Simulation summary

ordered ScHf0.5Ti0.5Os2 (space group I4/mmm, #139) by r²SCAN -> formation enthalpy -0.57 eV atom⁻¹
ScZrNi (space group P4/mbm, #127) by r²SCAN (remark: the magnetic order is undecided) -> maximum local moment m_max 0.22 μ_B, J_s 0.16 T, absolute spin polarisation at the Fermi level 12 %, magnetic energy difference ΔE = E_other − E_FM (lowest-energy other order) 0.0 meV per magnetic atom
La2BiInN2 (space group R3m) by HSE -> calculated minimum direct energy gap 0.94 eV, calculated SOC-corrected band gap 0.22 eV, density 7.09 g/cm³, energy relative to competing phases 26 meV atom⁻¹
MoIn26P27 (space group F-43m, #216) by HSE -> calculated band gap 0.70 eV
barium iridium trioxide (space group C2/c, #15) by r²SCAN -> formation enthalpy -1.79 eV atom⁻¹
Cu7Ge (space group Fm-3m) by r²SCAN -> density 9.07 g/cm³, energy relative to competing phases 7 meV atom⁻¹, cohesive energy 3.88 eV atom⁻¹, total density of states (TDOS) at E_F 0.23 per eV per atom
LuYSeS (space group R3m), (01-12) surface by RPBE -> DFT-RPBE adsorption energy E_ads of N -0.77 eV
CsTbTeCl2 (space group Pnma, #62) by r2SCAN+rVV10 -> average volume per atom 34.0 Å³/atom
quartz-type boron arsenate (space group P3_121, #152) by r²SCAN -> magnetic moment 0.00 μ_B/atom
Ca2ErTaO6 (space group Pc, #7) by HSE -> static relative permittivity 22.4 [expt.: Ca(Er0.5Ta0.5)O3 (alloy, perovskite, P21/c): static permittivity = 26 (ceramic, microwave frequency)]
BeGeTeO6 (space group P4_2nm, #102) by r2SCAN+rVV10, averaged at 300 K -> average hole effective mass 1.33 m_e
MgCoP (space group Pnma, #62) by r²SCAN -> magnetic moment 0.00 μ_B/atom
TeO3 (space group Fd-3m) by HSE -> calculated minimum direct energy gap 2.60 eV, calculated SOC-corrected band gap 2.22 eV, density 4.69 g/cm³, energy relative to competing phases -19 meV atom⁻¹ [expt.: TeO3 (R-3c): optical gap = 3.1 eV (at an unstated temperature, by diffuse reflectance), density = 5.07 g/cm³]
CsCrTe (space group P4/nmm, #129) by r2SCAN+rVV10 -> maximum local moment m_max 4.03 μ_B, J_s 0.00 T, magnetic energy difference ΔE = E_other − E_FM (lowest-energy other order) -245 meV per magnetic atom
Hf4Zr8C8S5 (space group R3m, #160) by r²SCAN -> minimum plasma frequency over all directions 0.39 eV, largest principal value of the plasma frequency tensor 2.53 eV, a-axis plasma frequency 2.53 eV, unscreened plasma frequency along b 2.53 eV, plasma energy along the c direction 0.39 eV, Fermi velocity (RMS average) 2.73 10⁵ m/s
ordered NaTa0.5Nb0.5Te2(10-13) surface (space group P-6m2, #187) by r2SCAN+rVV10 (remark: may be polar) -> surface energy 0.65 J/m²
HfSn2O6 (space group Pmma, #51) by r²SCAN -> magnetic moment 0.00 μ_B/atom
In14NbTe14 (space group P-1, #2) by r2SCAN+rVV10 (remark: the magnetic order is undecided) -> magnetic moment 0.10 μ_B/atom
Ag4Cd2Al3 (space group R3m, #160), partner: Al(111) by a learned potential, on a structure that it relaxed and DFT didn't -> work of adhesion to Al(111) from a machine-learning potential (structure relaxed with the potential, not with DFT) 1.58 J/m²
Ti3W4C7 (space group P3m1, #156), isolated Cu impurity by r²SCAN -> solution energy of Cu relative to its pure element 3.40 eV, Cu solution enthalpy at saturation 3.40 eV, volume change per Cu solute atom -0.8 Å³, change in heat of solution ΔH_sol on going from the elemental reference to saturation 0.00 eV
Bi14Mo5O36 (space group C2) by r²SCAN -> average volume per atom 15.2 Å³/atom
Ta3WNi2N(103) surface (space group I4_1/amd, #141), spin-paired calculation by r²SCAN -> surface energy 3.09 J/m²
LaCoSi (space group P2_13, #198) by r²SCAN -> formation enthalpy -0.59 eV atom⁻¹
MoB2O6 (space group P2/c, #13) by r²SCAN -> K_0 34 GPa